HoPtBi (P4$_{2}$/mmc) / SevenNet-0 (machine-learned potential) (remark: without LO-TO splitting) / highest-frequency Γ mode without LO–TO splitting: 135 cm^-1
MnSiO$_{3}$ (manganese metasilicate) (R$\bar{3}$) / DFT-PBEsol (remark: without LO-TO splitting) / highest-frequency Γ mode without LO–TO splitting: 761 cm^-1
TiWTe8 (P422) / DFT-PBEsol (remark: without LO-TO splitting) / highest-frequency Γ mode without LO–TO splitting: 242 cm^-1
NaLiZrMoO$_{6}$ (R3) / PET-MAD-S 1.6+D3(BJ) (machine-learned potential) (remark: without LO-TO splitting) / highest-frequency Γ mode without LO–TO splitting: 884 cm^-1
ordered In$_{0.5}$Ga$_{0.5}$P$_{0.5}$Sb$_{0.5}$ (R3m), -1% biaxial strain parallel to (0001) / DFT-PBEsol (remark: without LO-TO splitting) / highest-frequency Γ mode without LO–TO splitting: 339 cm^-1
cubic trivanadium silicide, at 4 GPa / PET-OMat-S (machine-learned potential) (remark: without LO-TO splitting) / highest-frequency Γ mode without LO–TO splitting: 353 cm^-1
ZrS$_{2}$ (zirconium(IV) sulfide) (P$\bar{3}$m1) / DFT (LDA) (remark: without LO-TO splitting) / highest-frequency Γ mode without LO–TO splitting: 329 cm^-1; vs measured: highest zone-centre phonon = 332.7 cm⁻¹ (1T trigonal (phase I), powder, Raman scattering)
ordered In$_{0.5}$Ga$_{0.5}$Sb (P3m1), -2% biaxial strain parallel to (0001) / PET-OMat-S (machine-learned potential) (remark: without LO-TO splitting) / highest-frequency Γ mode without LO–TO splitting: 196 cm^-1
NbZrTi2Si8 (Amm2) / PET-MAD-S 1.6 (machine-learned potential) (remark: without LO-TO splitting) / highest-frequency Γ mode without LO–TO splitting: 457 cm^-1
Ti$_{3}$Mo (Fm$\bar{3}$m) / DFT (r2SCAN) (remark: doubtful; without LO-TO splitting) / highest-frequency Γ mode without LO–TO splitting: 259 cm^-1
hexagonal lithium iodide / DFT-PBEsol (remark: without LO-TO splitting) / highest-frequency Γ mode without LO–TO splitting: 307 cm^-1; vs measured: LiI (Fm-3m): highest zone-centre phonon = 144 cm⁻¹ (film, far-infrared transmission)
half-Heusler HfNiSi / DFT-PBEsol (remark: without LO-TO splitting) / highest-frequency Γ mode without LO–TO splitting: 307 cm^-1